gamma-tellurium dioxide, -1% [001] uniaxial strain by DFT-HSE06 -> lattice parameter a 4.483 Å, b-axis length 4.952 Å, c 8.781 Å, mass per unit volume 5.438 g cm⁻³, average nearest-neighbor distance 1.861 Å, shortest O nearest-neighbour distance 1.848 Å [expt.: TeO2 (P212121): a = 4.351, b = 4.898, c = 8.576 Å (diffraction, on the paper's own axes); unstrained TeO2 (paratellurite, P41212): density = 5.9 g/cm³ (single crystal, 293 K)]
niobium disulfide in #187 by rev-vdW-DF2 -> electronic density of states near the Fermi level (within about 0.4 eV) 0.710 states/eV per atom
NaLi$_3$H$_4$Se$_4$ in #3 by DD-r2SCANH -> calculated band gap 5.21 eV
Mn$_2$V$_2$Se$_3$S$_3$ in #6 by DFT-HSE06 -> net spin moment 1.20 μ_B/atom
Cu$_4$FeAl$_5$ in #123 by DFT-HSE06 -> electronic density of states near the Fermi level (within about 0.2 eV) 0.114 states/eV per atom
Pb$_3$CdS$_4$ in #123 by MS-B86bl -> electron effective mass m* 0.33 m0
ZnAl$_2$SiN$_4$ in #121, fixed ZnAl$_2$GeN$_4$ cell by DFT-r2SCAN -> calculated smallest valence-to-conduction band gap at the same k-point 4.051 eV
Sr$_2$CuAuIn$_4$ in #38 by DFT-PBEsol -> ΔH$_f$ -0.44 eV atom⁻¹